First-principles data

With rigid-ion Morse (force field), we obtain for calcium zirconium oxide [#167] a volume per atom of 13.3 Å³ per atom. In the lab, CaZrO3 (Pm-3m) shows a volume of 12.99 Å³/atom (diffraction).
With r2SCAN, we obtain for CdPb₆STe₆ [#160] a volume per atom of 32.6 Å³ per atom.